Calculated properties

O2 Se1 Y2 in P-3m1, trigonal; DFT (LDA); volume per atom: 16.5 Å3/atom
N3 Y2 Zr1 in C2/m, monoclinic; r2SCAN+SOC; volume per atom: 13.6 Å3/atom
TiMoGe4 in C2/m; SevenNet-0 (machine-learned potential); volume per atom: 16.0 Å3/atom
Al4 As3 Ga2 N3 in P3m1, trigonal; DFT-PBEsol; volume per atom: 16.1 Å3/atom
Au2 In1 Sb2 Sn1 in P-4m2, tetragonal; r2SCAN-L; volume per atom: 26.3 Å3/atom
SnSiO4 in I-4, +1.5% biaxial strain in the (001) plane; GAM; volume per atom: 18.7 Å3/atom
BaSrCaF6 in Imm2; DFT-r2SCAN; volume per atom: 16.4 Å3/atom
Al2 Hg2 Sr1 in I4/mmm, tetragonal; DFT-r2SCAN; volume per atom: 23.4 Å3/atom
Mg2 O3 Zn1 in P-3m1, trigonal; optB88-vdW; volume per atom: 9.8 Å3/atom
Ag2 Cl4 Zn1 in I-42m, tetragonal; PET-OMat-S (machine-learned potential); volume per atom: 29.1 Å3/atom
zinc blende CdSe; DFT (LDA); volume per atom: 27.0 Å3/atom [measured: CdSe (P63mc): volume 28.05 Å³/atom (diffraction)]
ordered Ti2As0.5Sb0.5Bi in P2/m, monoclinic; PET-MAD-S 1.6 (machine-learned potential); volume per atom: 21.3 Å3/atom
Br1 Cl1 H2 K4 in P2/m, monoclinic, under an applied pressure of 6 GPa; PET-OMAD-S (machine-learned potential); volume per atom: 21.6 Å3/atom
ordered TiPdGe0.5Si0.5 in R3m, rhombohedral; DFT-PBEsol; volume per atom: 16.7 Å3/atom
Be1 K1 Sb1 in P6_3/mmc, hexagonal; PET-OMAD-S+D3(BJ) (machine-learned potential); volume per atom: 25.3 Å3/atom
Fr2K4I4BrCl in Cm; DFT-r2SCAN; volume per atom: 45.8 Å3/atom